At the DFT (PBEsol) level, BeTeO4 (I-4, no. 82) shows a bulk modulus B of 22 GPa.

According to EAM (force field), Co3Ni3Cu2 (Pmm2) has a bulk modulus B of 163 GPa.

At the PET-MAD-S 1.6 (machine-learned potential) level, niobium tungsten oxide (NbWO4) (Cmmm, no. 65) shows a bulk modulus B of 254 GPa.

At the Stillinger-Weber (force field) level, 4H-ZnS (P63mc) (started as P63mc (form 2)) shows a bulk modulus B of 80 GPa. In experiments on ZnS (sphalerite, F-43m), the bulk modulus is 77.1 GPa (298 K, adiabatic).

At the DFT (PBE) level, Pt shows a bulk modulus B of 246 GPa. Experimentally, it has a bulk modulus of 278.3 GPa (fcc).

According to MACE-MPA-0 (machine-learned potential), Ni2AsSb (P-6m2, no. 187) has a bulk modulus B of 118 GPa.

At the DFT (PBE) level, yttrium iron oxide (YFeO3) (Pm-3m, no. 221) shows a bulk modulus B of 181 GPa.

At the PET-MAD-S 1.6 (machine-learned potential) level, Mg2Cu4S3Se3 (P3m1) shows a bulk modulus B of 67 GPa.

According to MACE-MPA-0+D3(BJ) (machine-learned potential), CSi2O6 (C2, no. 5) has a bulk modulus B of 94 GPa.

At the DFT (PBEsol) level, tungsten molybdenum silicide (W2MoSi6) (C222, no. 21) shows a bulk modulus B of 230 GPa.

At the MACE-MPA-0 (machine-learned potential) level, Li3ScAs2Mo2O14 (P-1) shows a bulk modulus B of 67 GPa.

According to PET-OMAD-S (machine-learned potential), chromium molybdenum oxide (Cr2MoO9) (Cmmm, no. 65) has a bulk modulus B of 166 GPa.

According to EAM (force field), α-Mg has a bulk modulus B of 36 GPa. Experimentally, Mg (P63/mmc) has a bulk modulus of 35.4 GPa (300 K).

According to DFT (PBE), rock-salt ScAs (Fm-3m) has a bulk modulus B of 86 GPa.

At the PET-MAD-S 1.6 (machine-learned potential) level, Zn2Cd4SeTe5 (Pmm2, no. 25) shows a bulk modulus B of 42 GPa.

At the DFT (PBE) level, SnSiC2 (R3m) shows a bulk modulus B of 158 GPa.

At the MACE-MPA-0 (machine-learned potential) level, AuAg9InSn intermetallic (Pm, no. 6) shows a bulk modulus B of 74 GPa.

At the PET-OMAD-S (machine-learned potential) level, yttrium scandium indium nitride (YSc2InN4) (I4/mmm, no. 139) shows a bulk modulus B of 183 GPa.

According to DFT (PBEsol), Al3NP2 (P3m1, no. 156) has a bulk modulus B of 102 GPa.

According to DFT (PBE), Si has a bulk modulus B of 89 GPa. As measured, it has a bulk modulus of 99 GPa (experimental reference value).

At the MACE-MPA-0 (machine-learned potential) level, NaAgLu2O4 (I-4m2) shows a bulk modulus B of 116 GPa.

At the rVV10 level, anatase-type SnO2 shows a bulk modulus B of 141 GPa. As measured, SnO2 (cassiterite, P42/mnm) has a bulk modulus of 200 GPa (isothermal).

At the PET-OMat-S (machine-learned potential) level, Na2Al2SiAs (P4mm, no. 99) shows a bulk modulus B of 34 GPa.

At the r2SCAN meta-GGA level, cubic perovskite RbCaF3 shows a bulk modulus B of 56 GPa. Experiment gives RbCaF3 (Pm-3m) a bulk modulus of 50 GPa (295 K, high-pressure neutron powder diffraction).

At the DFT (PBEsol) level, barium titanium oxide (BaTiO3) (Pm-3m, no. 221) (on the lattice of PbTiO3) shows a bulk modulus B of 213 GPa. As measured, unstrained BaTiO3 (cubic perovskite, Pm-3m) has a bulk modulus of 200 GPa.

At the PET-MAD-S 1.6 (machine-learned potential) level, Ga7P4As3 (R3) shows a bulk modulus B of 71 GPa.

According to DFT (PBEsol), hafnium zirconium oxide (HfZrO4) (Pmmn, no. 59) has a bulk modulus B of 196 GPa.

At the DFT (PBEsol) level, Cd2SeTe (P3m1) shows a bulk modulus B of 46 GPa.

According to rev-vdW-DF2, B2NP (P-6m2, no. 187) has a bulk modulus B of 91 GPa.

According to PET-OMat-S (machine-learned potential), cobalt titanium tungsten oxide (Co2TiWO8) (Amm2, no. 38) (remark: not the ground state) has a bulk modulus B of 62 GPa.

According to SevenNet-l3i5 (machine-learned potential), gold silver antimonide (Au2AgSb) (P-6m2, no. 187) has a bulk modulus B of 89 GPa.

At the r2SCAN meta-GGA level, sodium copper iodide (Na3CuI4) (P-43m, no. 215) shows a bulk modulus B of 16 GPa.